DFT results

At the DFT-PBEsol level, ordered Sc0.25Ga0.25Al0.5N in Pm (+1.5% biaxial strain in the (010) plane) (remark: without LO-TO splitting) shows a highest Γ-point phonon frequency of 700 1/cm.

At the DFT (LDA) level, Li3Mg in Fm-3m (remark: without LO-TO splitting) shows a highest Γ-point phonon frequency of 349 1/cm.

According to Tersoff (force field), ordered Si0.5Ge0.5 in P3m1 (+1.6% biaxial strain in the (0001) plane, other dimensions held) (remark: without LO-TO splitting) has a highest Γ-point phonon frequency of 489 1/cm. In the lab, Si0.5Ge0.5 (diamond-type random alloy, Fd-3m) shows a highest zone-centre phonon of 490 cm⁻¹ (film, 300 K, Raman scattering).

According to MACE-MPA-0 (machine-learned potential), AlRuLa2O6 in P4/mmm (remark: without LO-TO splitting) has a highest Γ-point phonon frequency of 727 1/cm.